At the PBE level, hexagonal La<sub>2</sub>MgP<sub>2</sub>Te (No. 187) (remark: without LO-TO splitting) shows a highest phonon wavenumber at q = 0 (without LO–TO splitting) of 485 cm-1. At the PET-OMAD-S (machine-learned potential) level, trigonal Te (No. 152) (-1.5% biaxial strain in the (10-10) plane) (remark: without LO-TO splitting) shows a highest phonon wavenumber at q = 0 (without LO–TO splitting) of 116 cm-1. Experiment gives unstrained Te (hexagonal (trigonal) tellurium, P3121) a highest zone-centre phonon of 141.1 cm⁻¹ (Raman). At the PET-OMat-S (machine-learned potential) level, TiSiC2 (P63mc) (remark: without LO-TO splitting) shows a highest phonon wavenumber at q = 0 (without LO–TO splitting) of 765 cm-1. At the LDA level, tetragonal Ge<sub>4</sub>Sn (No. 119) (remark: without LO-TO splitting) shows a highest phonon wavenumber at q = 0 (without LO–TO splitting) of 278 cm-1. At the MACE-MPA-0 (machine-learned potential) level, monoclinic FeRu (No. 8) (remark: without LO-TO splitting) shows a highest phonon wavenumber at q = 0 (without LO–TO splitting) of 208 cm-1. According to SevenNet-0 (machine-learned potential), trigonal ZrSi<sub>3</sub>Ge<sub>4</sub> (No. 156) (remark: doubtful: it relaxed to a cell whose proportions differ from the given one's by over 8%; without LO-TO splitting) has a highest phonon wavenumber at q = 0 (without LO–TO splitting) of 439 cm-1. According to SevenNet-l3i5 (machine-learned potential), trigonal Mn<sub>2</sub>YLaO<sub>6</sub> (No. 164) (remark: without LO-TO splitting) has a highest phonon wavenumber at q = 0 (without LO–TO splitting) of 728 cm-1. According to MACE-MPA-0 (machine-learned potential), tetragonal ZnCdMg<sub>2</sub>O<sub>4</sub> (No. 123) (remark: without LO-TO splitting) has a highest phonon wavenumber at q = 0 (without LO–TO splitting) of 535 cm-1. At the SevenNet-0 (machine-learned potential) level, rock-salt InTe (-0.5% biaxial strain in the (001) plane) (remark: without LO-TO splitting) shows a highest phonon wavenumber at q = 0 (without LO–TO splitting) of 56 cm-1. According to PBE, an atomically thin sheet of SnZrS<sub>2</sub>Se<sub>2</sub> (remark: without LO-TO splitting) has a highest phonon wavenumber at q = 0 (without LO–TO splitting) of 307 cm-1. According to PBEsol, InAl3N4 (P3m1) (-1.2% uniaxial strain along [0001]) (remark: without LO-TO splitting) has a highest phonon wavenumber at q = 0 (without LO–TO splitting) of 814 cm-1. According to SevenNet-l3i5 (machine-learned potential), tetragonal Al<sub>2</sub>YLaO<sub>6</sub> (No. 123) (-1.6% uniaxial strain along [001]) (remark: without LO-TO splitting) has a highest phonon wavenumber at q = 0 (without LO–TO splitting) of 737 cm-1. According to MACE-MPA-0 (machine-learned potential), tetragonal PdO<sub>2</sub> (No. 141) (remark: without LO-TO splitting) has a highest phonon wavenumber at q = 0 (without LO–TO splitting) of 498 cm-1. According to PET-OMat-S (machine-learned potential), cubic InAgPdFe (No. 216) (at 4 GPa) (remark: without LO-TO splitting) has a highest phonon wavenumber at q = 0 (without LO–TO splitting) of 177 cm-1. At the PBEsol level, cubic ZrN (remark: without LO-TO splitting) shows a highest phonon wavenumber at q = 0 (without LO–TO splitting) of 500 cm-1. According to SevenNet-0 (machine-learned potential), orthorhombic ScBaO<sub>2</sub>I (No. 63) (remark: without LO-TO splitting) has a highest phonon wavenumber at q = 0 (without LO–TO splitting) of 577 cm-1. At the MACE-MPA-0 (machine-learned potential) level, orthorhombic Sn<sub>6</sub>SrN<sub>8</sub> (No. 44) (remark: without LO-TO splitting) shows a highest phonon wavenumber at q = 0 (without LO–TO splitting) of 729 cm-1. At the MACE-MPA-0+D3(BJ) (machine-learned potential) level, orthorhombic ZrMg<sub>2</sub>GeO<sub>6</sub> (No. 25) (remark: without LO-TO splitting) shows a highest phonon wavenumber at q = 0 (without LO–TO splitting) of 738 cm-1. According to PBEsol, orthorhombic WTa (No. 65) (+2.4% biaxial strain in the (001) plane, other dimensions held) (remark: without LO-TO splitting) has a highest phonon wavenumber at q = 0 (without LO–TO splitting) of 178 cm-1. At the PBEsol level, rutile SnO<sub>2</sub> (No. 136) (+3.6% biaxial strain in the (001) plane) (remark: without LO-TO splitting) shows a highest phonon wavenumber at q = 0 (without LO–TO splitting) of 674 cm-1. In experiments on unstrained SnO2 (rutile, P42/mnm), the highest zone-centre phonon is 782 cm⁻¹ (single crystal, B2g). At the SevenNet-l3i5 (machine-learned potential) level, ScGa2Al2N5 (R3m) (remark: without LO-TO splitting) shows a highest phonon wavenumber at q = 0 (without LO–TO splitting) of 758 cm-1. At the PET-OMat-S (machine-learned potential) level, tetragonal Ni<sub>3</sub>PtPd<sub>3</sub>Fe (No. 115) (remark: without LO-TO splitting) shows a highest phonon wavenumber at q = 0 (without LO–TO splitting) of 251 cm-1. According to SevenNet-l3i5 (machine-learned potential), tetragonal PbTiBa<sub>2</sub>O<sub>6</sub> (No. 123) (remark: without LO-TO splitting) has a highest phonon wavenumber at q = 0 (without LO–TO splitting) of 628 cm-1. At the PBEsol level, hexagonal LaC<sub>6</sub> (No. 194) (remark: without LO-TO splitting) shows a highest phonon wavenumber at q = 0 (without LO–TO splitting) of 1537 cm-1. At the MACE-MPA-0 (machine-learned potential) level, orthorhombic NiFe<sub>3</sub>B<sub>2</sub> (No. 42) (remark: without LO-TO splitting) shows a highest phonon wavenumber at q = 0 (without LO–TO splitting) of 496 cm-1. According to PBEsol, orthorhombic Ta<sub>2</sub>O<sub>5</sub> (No. 65) (remark: without LO-TO splitting) has a highest phonon wavenumber at q = 0 (without LO–TO splitting) of 855 cm-1. At the PBEsol level, trigonal Al<sub>6</sub>PAs<sub>2</sub>Sb<sub>3</sub> (No. 156) (remark: without LO-TO splitting) shows a highest phonon wavenumber at q = 0 (without LO–TO splitting) of 420 cm-1. At the r2SCAN level, Ge (remark: without LO-TO splitting) shows a highest phonon wavenumber at q = 0 (without LO–TO splitting) of 295 cm-1. Experimentally, Ge (Fd-3m) has a highest zone-centre phonon of 300.6 cm⁻¹ (diamond, Raman). According to LDA, trigonal SiH (No. 164) (-1% biaxial strain in the (0001) plane) (remark: without LO-TO splitting) has a highest phonon wavenumber at q = 0 (without LO–TO splitting) of 2118 cm-1. According to PBEsol, rhombohedral AlScN<sub>2</sub> (No. 166) (+2% uniaxial strain along [11-20]) (remark: without LO-TO splitting) has a highest phonon wavenumber at q = 0 (without LO–TO splitting) of 674 cm-1. According to r2SCAN, orthorhombic Cd<sub>4</sub>S<sub>3</sub>Se (No. 25) (remark: without LO-TO splitting) has a highest phonon wavenumber at q = 0 (without LO–TO splitting) of 288 cm-1. At the revPBE level, trigonal ZnCdO<sub>2</sub> (No. 156) (remark: without LO-TO splitting) shows a highest phonon wavenumber at q = 0 (without LO–TO splitting) of 520 cm-1.